Calculated properties

* BaCu3O4 (Pm-3n, no. 223): SevenNet-l3i5 (machine-learned potential) C11 126.3 GPa, C12 128.3 GPa, C44 26.03 GPa
* TlAgMnSnI6 (R3, no. 146): optPBE-vdW magnetization M 0.5 Bohr magnetons per atom
* BaPbIn4O8 (Pm, no. 6): DD-PBE0 calculated direct band gap 4.078 eV
* CuNbO3 (C2/m, no. 12), +1.5% [100] uniaxial strain: HSE calculated band gap 2.4 eV [experimental value: unstrained CuNbO3 (C2/m): band gap 2.0 eV]
* Mn2IrCo2PdGa2 (P-4m2, no. 115): BEEF-vdW (remark: doubtful: it includes the strain energy of another functional's geometry) ΔE_f -0.3 eV/atom
* Zr4V5 (I4/mmm, no. 139), AFM, alternating (001) planes: HSEsol electronic density of states near the Fermi level (within about 0.4 eV) 0.796 states/eV per atom
* ordered Cs0.5K1.5S (Ibam, no. 72): MACE-MPA-0 (machine-learned potential) V/N 38 Å³ per atom
* TiNb5B3 (R3, no. 146), same cell size and shape as TiNb5C3: HSE electronic density of states near the Fermi level (within about 0.2 eV) 0.421 states/eV per atom
* KS (P63/mmc, no. 194), starting from the NiAs-type structure: LDA (remark: doubtful: it includes the strain energy of another functional's geometry) ΔE relative to P-62m 579.5 meV/atom
* AgInSn (F-43m, no. 216): LDA C44 13.37 GPa, ν (Hill average) 0.415, longitudinal wave speed c_L in a polycrystal 3.359 km s⁻¹, polycrystalline transverse sound velocity 1.282 km s⁻¹, Debye temperature from elastic constants 151.1 K
* Ag12Ga3Au (Fmm2, no. 42): PET-MAD-S 1.6 (machine-learned potential) V/N 17 Å³ per atom
* V5Co (Cmmm), +1.5% biaxial strain in the (001) plane, other dimensions held: r²SCAN electronic density of states near the Fermi level (within about 0.2 eV) 0.916 states/eV per atom, strain energy E_s 7.554 meV/atom, average in-plane stress (σ_xx + σ_yy)/2 (tensile > 0) 6.405 GPa
* MgAg4P2 (P42/mnm): HSE calculated band gap 0.0 eV
* RhNi4 (I4/mmm, no. 139): SevenNet-l3i5 (machine-learned potential) (remark: without LO-TO splitting) highest optical phonon frequency at Γ 268 1/cm
* TaCoNiAl (F-43m): HSE12s calculated band gap 0.0 eV
* CsGeN (P4/nmm, no. 129): LDA (remark: doubtful: the cells may differ in a second way, such as a distortion that only some of them made, so their differences needn't come from the stated change) average electron effective mass 1.41 m_e
* laitakarite (Bi4Se3) (R-3m, no. 166), -1.2% [0001] uniaxial strain: HSE06+D3(BJ) V/N 29 Å³ per atom [experimental value: unstrained Bi4Se3 (R-3m): volume 30.08 Å³/atom (diffraction)]
* C9H7N5 (P-1), at 3 GPa: r2SCAN+D3(BJ)-ATM V/N 9 Å³ per atom [experimental value: C9H7N5 (P-1) at ambient pressure: volume 10.68 Å³/atom (293 K, diffraction)]
* HfZr2Pt4Ge4 (Immm), at 8 GPa: HSE (remark: doubtful: the average over energy may be far from the value at the Fermi level itself, and can even change the other way) electronic density of states near the Fermi level (within about 0.4 eV) 0.209 states/eV per atom
* ordered Ga0.5In0.5P0.5As0.5 (Pmm2, no. 25), under an applied pressure of 2 GPa: GLLB-SC calculated band gap 1.0 eV
* KLiTlSb (R3m, no. 160): PBEsol+D3(BJ) ΔE_f -0.4 eV/atom
* InNi4 (Immm, no. 71), in the ferromagnetic phase: r²SCAN magnetization M 0.4 Bohr magnetons per atom
* CdSnCl6 (P312, no. 149): r²SCAN average electron effective mass 0.33 m_e
* La3Ru2Ge3 (C2/m), +2% biaxial strain in the (010) plane, other dimensions held: HSE calculated band gap 0.0 eV
* Si (Pm-3m): GGA-PBEsol V/N 16 Å³ per atom [experimental value: Si (Fd-3m): volume 20.02 Å³/atom (300 K, diffraction)]
* ZrTaMo2S8 (Pmm2, no. 25), +2% biaxial strain parallel to (010), zero out-of-plane strain: r2SCAN+rVV10 average nearest-neighbor distance 2.455 Å, minimum first-shell distance around Zr 2.527 Å, longest Zr bond length in the first coordination shell 2.613 Å
* FeCuSb2O6 (R3, no. 146), same cell size and shape as FeCuBi2O6: GGA-PBEsol (remark: doubtful: the cells may be in different spin or electronic states, so their differences needn't come from the stated change) calculated band gap 0.0 eV
* Cu2CdSiSe4 (I-42m): GGA-PBEsol orientationally averaged effective hole mass (harmonic average) 0.156 m_e, G_H 25.62 GPa, VRH Young's modulus 68.51 GPa, C11 93.56 GPa, C12 61.86 GPa
* W2TiS6 (P-6m2, no. 187): r2SCAN+D3(BJ) ΔE_f -1.1 eV/atom
* ordered In0.4Ga0.6P (Imm2, no. 44): GGA-PBEsol V/N 22 Å³ per atom
* NbS (I41md): GGA-PBEsol electronic density of states near the Fermi level (within about 0.2 eV) 0.553 states/eV per atom, average band velocity magnitude at E_F 4.714 10⁵ m/s, G_H 105.2 GPa, VRH Young's modulus 268.6 GPa, relative energy E_rel vs. the NiAs-type polymorph 5.49 meV/atom, ν (Hill average) 0.277
* C28H16N2 (C2/c), at 3 GPa: LDA calculated direct band gap 1.500 eV